Crystal & Symmetry & Case & Method & Remark & Result & observed \\
\hline
Mg$_{4}$Ga$_{2}$AsPN$_{8}$ & No. 6 & - & DFT-PBEsol & - & volume 11.4 Å³ per atom & - \\
AgCuGa & No. 9 & - & SG4 & doubtful: it includes the strain energy of another functional's geometry & formation energy -0.05 eV per atom & - \\
rock-salt NaF & Fm-3m & +3% biaxial strain in the (111) plane, other dimensions held & DFT (LDA) & - & energy relative to the unstrained cell 7.689 meV/atom; mean in-plane stress, positive in tension 3.740 GPa & - \\
YIn$_{2}$Al & No. 123 & - & HSE12s & - & volume 22.8 Å³ per atom & - \\
CdZn$_{3}$S$_{4}$ & No. 38 & (001)-plane biaxial strain: +0.8% & B3LYP & - & computed band gap 3.11 eV & Cd0.25Zn0.75S (alloy, P63mc): band gap = 3.2 eV (film, optical absorption) \\
PdRuF$_{6}$ & No. 148 & - & DFT-PBEsol & doubtful: a reported test of magnetic order or of stability may not show what is said of it & largest spin moment on one atom 1.048 μB & - \\
Sr₂OIBr & Ima2, #46 & - & DFT-PBEsol & - & electron effective mass 0.31 electron masses & - \\
CdPbSTe & Pmm2 & - & DFT-HSE06 & - & computed smallest direct gap 0.724 eV; shear modulus (Hill average) 15.28 GPa; Young's modulus (Hill average) 39.39 GPa; Poisson's ratio (Hill average) 0.288; longitudinal speed of sound in a polycrystal 2.803 km/s; transverse speed of sound in a polycrystal 1.528 km/s & - \\
InBSb$_{2}$ & No. 115 & +2% [100] uniaxial strain & HSE12s & - & density of states within about 0.2 eV of the Fermi level 0.041 states/eV per atom; energy relative to the unstrained cell 2.938 meV/atom; uniaxial stress, positive in tension 1.836 GPa & - \\
Ga3AlPBiAs2 & Pm & - & PET-MAD-S 1.6 (machine-learned potential) & - & volume 24.2 Å³ per atom & - \\
Hf$_{4}$TiS$_{6}$Se$_{4}$ & No. 156 & - & rVV10 & without LO-TO splitting & highest zone-center phonon 316 cm⁻¹ & - \\
Cd5SSe4 & R3m & - & DFT-HSE06 & - & computed smallest direct gap 1.521 eV & - \\
Li$_{3}$TaSSe$_{3}$ & No. 160 & - & DFT-PBEsol & doubtful & electron effective mass 1.64 electron masses & - \\
Au$_{4}$AgSn$_{3}$ & No. 25 & +2% [001] uniaxial strain & DFT-r2SCAN & - & lowest optical phonon at the zone centre (negative if imaginary) 27.47 cm⁻¹ & - \\
PtNiO$_{4}$ & No. 10 & - & r²SCAN+D3(BJ) & - & computed band gap 0.64 eV & - \\
Pt$_{4}$Al$_{3}$Ga & No. 229 & - & DFT-HSE06 & - & formation energy -0.98 eV per atom & - \\
AgCNS & No. 58 & (001)-plane biaxial strain: +0.75% & EV93 & - & computed smallest direct gap 2.724 eV & - \\
Ga$_{4}$SbP$_{3}$ & No. 215 & - & DFT-r2SCAN & - & volume 22.2 Å³ per atom & - \\
AuCu$_{3}$ & No. 47 & - & SCAN+rVV10 & - & density of states within about 0.2 eV of the Fermi level 0.277 states/eV per atom; mean Fermi velocity 9.713 10⁵ m/s & - \\
Ti$_{2}$YS & No. 160 & - & DFT-HSE06 & - & density of states within about 0.2 eV of the Fermi level 0.829 states/eV per atom; mean Fermi velocity 2.413 10⁵ m/s & - \\
Hf$_{2}$AuB$_{2}$ & No. 65 & - & rev-vdW-DF2 & - & density of states within about 0.2 eV of the Fermi level 0.404 states/eV per atom & - \\
CaTiF$_{6}$ & No. 225 & +1% [110] uniaxial strain & DFT (LDA) & - & computed band gap 4.88 eV & - \\
V$_{2}$CoSi$_{2}$ & No. 71 & - & PET-OMat-S (machine-learned potential) & without LO-TO splitting & highest zone-center phonon 542 cm⁻¹ & - \\
GeC & No. 160 & - & DFT-PBEsol & - & volume 11.9 Å³ per atom & - \\
Ca$_{3}$Mg$_{2}$Cu$_{2}$As$_{4}$ & No. 164 & - & DFT-r2SCAN & - & formation energy -1.03 eV per atom & - \\
RhSn$_{2}$ & No. 140 & - & PET-OMat-S (machine-learned potential) & - & formation energy -0.41 eV per atom & - \\
BaPbHgO$_{2}$Br$_{2}$ & No. 8 & - & SevenNet-l3i5 (machine-learned potential) & - & formation energy -1.48 eV per atom & - \\
BaCo$_{2}$Sn$_{2}$ & No. 139 & - & vdW-DF-cx & doubtful: it includes the strain energy of another functional's geometry & formation energy -0.20 eV per atom & - \\
MgSc$_{2}$GeO$_{6}$ & No. 146 & - & SevenNet-0 (machine-learned potential) & - & formation energy -2.84 eV per atom & - \\
Ta$_{5}$NbC$_{4}$ & No. 83 & - & DFT-r2SCAN & - & lowest optical phonon at the zone centre (negative if imaginary) 73.60 cm⁻¹ & - \\
Al$_{6}$Si$_{5}$ & No. 167 & (0001)-plane biaxial strain: -1.6% & DFT-PBEsol & - & energy relative to the unstrained cell 4.816 meV/atom; mean in-plane stress, positive in tension -2.568 GPa & - \\
Mn6InGaC2 & Fm-3m & -1% uniaxial strain along [001] & PET-OMat-S (machine-learned potential) & - & energy relative to the unstrained cell 0.732 meV/atom; uniaxial stress, positive in tension -2.160 GPa & - \\